DFT results

HSE12s gives monoclinic Ag2Cu3F8 (C2/m) a largest spin moment on one atom of 0.884 μB.

r2SCAN predicts that cubic I6Rb2Re (Fm-3m) (remark: not the ground state) has a largest spin moment on one atom of 2.335 μB.

DD-RSH-CAM predicts that tetragonal F6KMn2Rb (I-42m) (remark: not the ground state) has a largest spin moment on one atom of 4.727 μB.

HSE06 predicts that rhombohedral CoFeLa2O6(11-20) (R-3) (8.2 Å film) has a largest spin moment on one atom of 4.058 μB.

r2SCAN predicts that trigonal BaBiO6Rh(11-20) (P312) (8.1 Å film) has a largest spin moment on one atom of 0.434 μB.

r2SCAN+rVV10 predicts that NaFeSe2O8 (C2/m) has a largest spin moment on one atom of 4.069 μB.

N12 predicts that tetragonal CaO4Ru (I4_1/amd) has a largest spin moment on one atom of 0.951 μB.

HLE17 predicts that chlorine replacing oxygen (ClO) (site 1 of 2) in orthorhombic Ca2Na3O6Ta (Fddd) (1 in 12) (remark: doubtful: differences from other cells or methods may come from unequal k-meshes, smearings or other settings) has a largest spin moment on one atom of 0.773 μB.

HSE06 gives chromium replacing germanium (CrGe) in monoclinic Ga2Ge2O7 (P2_1/c) (1 in 8) (remark: doubtful: two programs disagree under PBEsol) a largest spin moment on one atom of 1.591 μB.

r2SCAN gives rhombohedral BaCo2O8P2 (R-3) a largest spin moment on one atom of 2.670 μB.

PBEsol+U gives tetragonal NaO4PrTi (P4/nmm) a largest spin moment on one atom of 1.908 μB.

r2SCAN predicts that antimony replacing selenium (SbSe) (site 2 of 4) in triclinic AgBSe2 (P1) (1 in 16) (remark: doubtful: differences from other cells or methods may come from unequal k-meshes, smearings or other settings) has a largest spin moment on one atom of 0.286 μB.

r2SCAN gives orthorhombic CaFeOSe (Pnma) a largest spin moment on one atom of 3.175 μB. Experimentally, CaFeOSe (Cmc21) has an ordered moment of 3.52 μB (for Fe, 5 K, powder neutron diffraction).

LDA gives In substituting for Ti in Rb2Cu2TiS4 (P42/mcm) (1 in 4) a largest spin moment on one atom of 0.089 μB.

HISS gives a two-dimensional crystal of monoclinic Se6Ti2V (C2/m) (2 layers) a largest spin moment on one atom of 1.839 μB.

MS0 predicts that orthorhombic CuF6Sr2 (Cmce) has a largest spin moment on one atom of 0.779 μB.

SCAN+rVV10 gives trigonal Ba3CaFe2O9 (P-3m1) a largest spin moment on one atom of 2.364 μB.

HSE06 predicts that orthorhombic In2MnO8Te(010) (Cmmm) (10.4 Å film) has a largest spin moment on one atom of 2.880 μB.

HSE06 predicts that the (110) surface of Fr3FeF6 (Fm-3m) (6.8 Å film) has a largest spin moment on one atom of 4.236 μB.

PBEsol+U gives cubic Br6Cs2Mn (Fm-3m) a largest spin moment on one atom of 3.685 μB.

r2SCAN+D3(BJ) gives scandium replacing tantalum (ScTa) in double perovskite AlO6Sr2Ta (1 in 4) a largest spin moment on one atom of 0.181 μB.

r2SCAN predicts that lutetium replacing barium (LuBa) in triclinic Ba2LaO6Ru (P-1) (12.5% Lu) (remark: not the ground state; doubtful: differences from other cells or methods may come from unequal k-meshes, smearings or other settings) has a largest spin moment on one atom of 1.772 μB.

r2SCAN+SOC predicts that a neutral vacant hydrogen site (VH) (14-fold site) in tetragonal EuH6Mg2 (P4/mmm) (36-atom cell) has a largest spin moment on one atom of 6.548 μB and a largest orbital moment on one atom, in size of 0.142 μB.

r2SCAN+D3(BJ)-ATM gives monoclinic AlGe2V8(001) (C2/m) (11.2 Å film) (remark: doubtful) a largest spin moment on one atom of 2.373 μB.

LDA gives monoclinic CoF5Mg (C2/c) (remark: not the ground state) a largest spin moment on one atom of 3.146 μB.

optB88-vdW gives Sc6CoNiIn4 (I4/mmm) (remark: doubtful: a missing or small moment may come from starting with too little spin, or none) a largest spin moment on one atom of 0.000 μB.

LDA gives rhombohedral F6PbRe (R-3) a largest spin moment on one atom of 2.272 μB.

PBEsol gives monoclinic Cl3CrRb (C2/c) (remark: not the ground state) a largest spin moment on one atom of 3.467 μB.

PBEsol+D3 gives LiSrCuF6 (P312) a largest spin moment on one atom of 1.036 μB.

HSE12 gives the (010) surface of Sr2UCu2S5 (C2/m) (3.9 Å film) a largest spin moment on one atom of 1.833 μB.

HISS gives monoclinic Ba2CuO8P2(001) (C2/m) (13.2 Å film) (remark: not the ground state) a largest spin moment on one atom of 0.798 μB.

r2SCAN gives a neutral native lanthanum interstitial (La_i) in orthorhombic CuLa3O6 (Cmc2_1) (40-atom cell) a largest spin moment on one atom of 0.875 μB.